- ordered Zr₀.₅Ti₀.₅IrCoZn (P4̄m2), neutral zinc vacancy (site 2 of 2), 32 atoms/cell: PBEsol density of states within about 0.4 eV of the Fermi energy 0.510 states/eV per atom
- Ti₂Al (I4/mmm), neutral interstitial hydrogen atom, 27 atoms/cell: PBEsol density of states within about 0.4 eV of the Fermi energy 0.890 states/eV per atom
- Ir₇Zn (Fm3̄m), neutral iridium vacancy (next to 12 Ir), 32 atoms/cell: r2SCAN+SOC density of states within about 0.4 eV of the Fermi energy 0.839 states/eV per atom
- Ag2TaNbO6 (P4/mmm): SevenNet-l3i5 (machine-learned potential) energy of mixing ΔE_mix (reference states: AgTaO₃ and AgNbO₃, both in space group Pm3̄m) -0.200 meV per atom
- Cs₂PdH₂ (Pnnm), (001) face, 13.6 Å thick: HSE06 theoretical electronic band gap 2.24 eV
- Cu₂GeS₃ (Cmc2₁), (010) face, 9.6 Å thick: HSE06 theoretical minimum direct band gap 1.871 eV [experimental value: bulk Cu2GeS3 (Cc): band gap 1.65 eV (powder, 295 K, quantum-efficiency edge)]
- rhombohedral Ni3Se2 (R32), (10-10) surface, 10.3 Å film: HSE06 workfunction 5.20 eV
- Hf₃Zr₃ZnBi₂ (P31m), tin incorporated on the bismuth sublattice, 1 out of 12: r2SCAN lattice parameter along the a axis 7.702 angstrom, unit cell dimension c 3.892 angstrom, ⟨dNN⟩ (dopant site, 9-fold coordination) 3.016 angstrom, ΔV/V (per-atom volumes) -0.219 %
- CoTeS₂ (R3̄m): MVS density of states within about 0.4 eV of the Fermi energy 0.425 states/eV per atom
- La₃ScO₆ (Amm2), neutral scandium on the lanthanum site (site 2 of 2), 30 atoms/cell: HSE06 theoretical widest band gap in the vicinity of the Fermi level 4.872 eV, theoretical occupied-unoccupied gap 4.872 eV
- Ca₄Ir (I4₁/amd), nickel incorporated on the iridium sublattice, 1 out of 6: r2SCAN lattice parameter along the a axis 9.035 angstrom, unit cell dimension c 8.250 angstrom, ⟨dNN⟩ (dopant site, 8-fold coordination) 3.014 angstrom, ΔV/V (per-atom volumes) 0.213 %
- H₄MnO₂Br₂ (C2/m), neutral native manganese interstitial, 36 atoms/cell: optB88-vdW (remark: not the ground state) total spin moment per cell 25 Bohr magnetons, largest local spin magnetic moment μ_spin 4.496 Bohr magnetons
- Hf₂SnSe₆ (C2/m): HSE06+D3 cell volume per atom 26.2 Å3/atom
- BaGe₂ (P6/mmm): WC (remark: doubtful) density of states within about 0.4 eV of the Fermi energy 0.516 states/eV per atom
- CaLaCo₄ (F4̄3m), neutral cobalt on the calcium site, 24 atoms per supercell, pure elements as reference: PBEsol defect formation enthalpy ΔHf 0.91 eV
- Sr₂PdAg (P2₁/m): PET-OMat-S (machine-learned potential) (remark: without LO-TO splitting) highest-frequency Γ mode without LO–TO splitting 130 cm⁻¹
- AgSnSiSe4 (C2): LDA density of states within about 0.4 eV of the Fermi energy 0.350 states/eV per atom
- Ta4AuC2As (P-6m2): r2SCAN+SOC density of states within about 0.4 eV of the Fermi energy 0.338 states/eV per atom
- Cu₃Al₂ (R3̄m), (101̄1) face, 7.0 Å thick: r2SCAN workfunction 4.29 eV
- Co2Pt2Ni3 (C2/m), (100) surface, 12.0 Å film: HSE06 density of states within about 0.2 eV of the Fermi energy 0.275 states/eV per atom, spin polarisation in the vicinity of the Fermi level -12.51 %
- FrNaH₂ (P4/nmm), (100) face, 9.0 Å thick: PBEsol electron affinity 1.07 eV
- TiWCoPtSi4 (Cm): HSE06 theoretical electronic band gap 0.00 eV
- Ga₄Al₂N₅P (R3), oxygen incorporated on the nitrogen sublattice (site 3 of 3), 1 out of 10: MACE-MPA-0 (machine-learned potential) ΔE_sub -2.34 eV
- Ga₂AlP₂Sb (Cm), (010) face, 6.0 Å thick: N12-SX electron affinity 4.67 eV